First-principles data

* trigonal Sr3Ga3TaSi2O14 (STGS) (space group P321, trigonal): DFT (LDA) atomic volume 12.6 Å^3/atom [experiment: volume = 13.15 Å³/atom (diffraction)]
* rock-salt rubidium fluoride: MS2 atomic volume 22.3 Å^3/atom [experiment: volume = 22.43 Å³/atom (diffraction)]